PBEsol run on RbK2Cu3Bi2 in R-3m (remark: doubtful) finished: ⟨ε∞⟩ = 9.869, directionally averaged long-wavelength refractive index = 3.142
r2SCAN run on HgZn3S4 in P3m1, No. 156, +2% biaxial strain parallel to (0001), zero out-of-plane strain (remark: doubtful) finished: ⟨ε∞⟩ = 6.155, directionally averaged long-wavelength refractive index = 2.481
LDA run on BeO in P4_2/mnm, No. 136, (001) in-plane biaxial strain of +1% finished: ⟨ε∞⟩ = 3.023, directionally averaged long-wavelength refractive index = 1.739, double refraction (ne − no) = -0.019; vs lab value: unstrained BeO (P63mc): electronic permittivity 2.9 (from n squared); unstrained BeO (bromellite, P63mc): size of the birefringence 0.015 (at 589 nm); unstrained BeO (hexagonal, P63mc): refractive index 1.719 (293 K)
LDA run on Li6WO6 in R-3, No. 148 finished: ⟨ε∞⟩ = 3.627, directionally averaged long-wavelength refractive index = 1.904, double refraction (ne − no) = -0.018
PBEsol run on Sc5AgS8 in F-43m, No. 216 (remark: doubtful) finished: ⟨ε∞⟩ = 7.790, directionally averaged long-wavelength refractive index = 2.791
LDA run on GeSiO3 in P2/c, No. 13 finished: ⟨ε∞⟩ = 3.466, directionally averaged long-wavelength refractive index = 1.862
EV93 run on Rb2Cu2STe in Amm2, No. 38 finished: ⟨ε∞⟩ = 4.042, directionally averaged long-wavelength refractive index = 2.011
HLE16 run on Ga6P4SbAs in C222, No. 21 (remark: doubtful) finished: ⟨ε∞⟩ = 9.635, directionally averaged long-wavelength refractive index = 3.104
r2SCAN run on C4H6N2Se2Ge in Pmmn, No. 59 finished: ⟨ε∞⟩ = 2.902, directionally averaged long-wavelength refractive index = 1.704
HLE16 run on Ga2SiSe in I-42d, No. 122 finished: ⟨ε∞⟩ = 9.680, energy at which optical absorption first reaches 10 per micrometre = 2.161 eV, spectral reflectance at 589 nm = 35.59 %, refractive index at 589 nm = 3.913, extinction coefficient at 589 nm = 0.405, refractive index at 193 nm = 1.352
PBEsol run on CsNa2As in Fm-3m, No. 225 (remark: doubtful) finished: ⟨ε∞⟩ = 9.818, directionally averaged long-wavelength refractive index = 3.133
PBEsol run on K2Mg2SbBi in P4mm, No. 99 (remark: doubtful) finished: ⟨ε∞⟩ = 9.125, directionally averaged long-wavelength refractive index = 3.021
PBEsol run on Cs2AgAuCl6 in I4/mmm, +0.8% uniaxial strain along [001] (remark: doubtful) finished: ⟨ε∞⟩ = 9.866, directionally averaged long-wavelength refractive index = 3.141
PBEsol run on RbLiHgTe2 in I-4m2 (remark: doubtful) finished: ⟨ε∞⟩ = 8.031, directionally averaged long-wavelength refractive index = 2.834
PBEsol run on KO2I in C2/c (remark: doubtful) finished: ⟨ε∞⟩ = 3.678, directionally averaged long-wavelength refractive index = 1.918
PBEsol run on LiHSe in Pmc2_1, No. 26, at the lattice parameters of LiHS finished: ⟨ε∞⟩ = 4.217, directionally averaged long-wavelength refractive index = 2.054
N12 run on RbKTe5 in Cm, No. 8 (remark: doubtful) finished: ⟨ε∞⟩ = 14.98, directionally averaged long-wavelength refractive index = 3.871
PBEsol run on Cs3NaAu2Sb2 in Pm (remark: doubtful) finished: ⟨ε∞⟩ = 8.565, directionally averaged long-wavelength refractive index = 2.927
PBEsol run on KSbF6 in Fm-3m, +1.5% uniaxial strain along [001] finished: ⟨ε∞⟩ = 1.655, directionally averaged long-wavelength refractive index = 1.286, double refraction (ne − no) = -0.002
PBEsol run on Be2Ge2P3Sb in C2, No. 5 (remark: doubtful) finished: ⟨ε∞⟩ = 12.98, directionally averaged long-wavelength refractive index = 3.603
r2SCAN run on C2H7N3Se2 in P-1, No. 2 (remark: doubtful) finished: ⟨ε∞⟩ = 4.716, directionally averaged long-wavelength refractive index = 2.172
PBEsol run on Tl3AsS3 in R3m, No. 160, (0001) in-plane biaxial strain of +1.6% (remark: doubtful) finished: ⟨ε∞⟩ = 11.03, directionally averaged long-wavelength refractive index = 3.321
PBEsol+D3(BJ) run on rock-salt KBr in Fm-3m, No. 225 finished: ⟨ε∞⟩ = 2.612, directionally averaged long-wavelength refractive index = 1.616, double refraction (ne − no) = 0.000; vs lab value: electronic permittivity 2.34, refractive index 1.537 (at 2700 nm)
PBEsol run on RbGaP in C2/m, No. 12 (remark: doubtful) finished: ⟨ε∞⟩ = 9.725, directionally averaged long-wavelength refractive index = 3.118
HLE16 run on Cs2K2HgSb2 in R-3m, No. 166 finished: ⟨ε∞⟩ = 4.118, directionally averaged long-wavelength refractive index = 2.029
PBEsol run on Ag3BrI2 in Imm2, No. 44 (remark: doubtful) finished: ⟨ε∞⟩ = 5.484, directionally averaged long-wavelength refractive index = 2.342
PBEsol run on monoclinic KO3Cl finished: ⟨ε∞⟩ = 2.313, directionally averaged long-wavelength refractive index = 1.521; vs lab value: refractive index 1.409 (monoclinic, at 589 nm, lower of two listed indices)
PBEsol run on Cd4ZnS5 in I-4m2, No. 119 (remark: doubtful) finished: ⟨ε∞⟩ = 6.376, extinction coefficient at 589 nm = 0.258, directionally averaged long-wavelength refractive index = 2.525
PBEsol run on CsAuHgO2 in Cmme, No. 67 (remark: doubtful) finished: ⟨ε∞⟩ = 5.493, directionally averaged long-wavelength refractive index = 2.344
PBEsol run on InAlS2 in Cm (remark: doubtful) finished: ⟨ε∞⟩ = 9.497, directionally averaged long-wavelength refractive index = 3.082
PBEsol run on CaPb2S3 in I4/mmm (remark: doubtful) finished: ⟨ε∞⟩ = 12.34, directionally averaged long-wavelength refractive index = 3.513
PBEsol run on Mg3Zn3Se5Te in P3m1, No. 156 (remark: doubtful) finished: ⟨ε∞⟩ = 6.355, directionally averaged long-wavelength refractive index = 2.521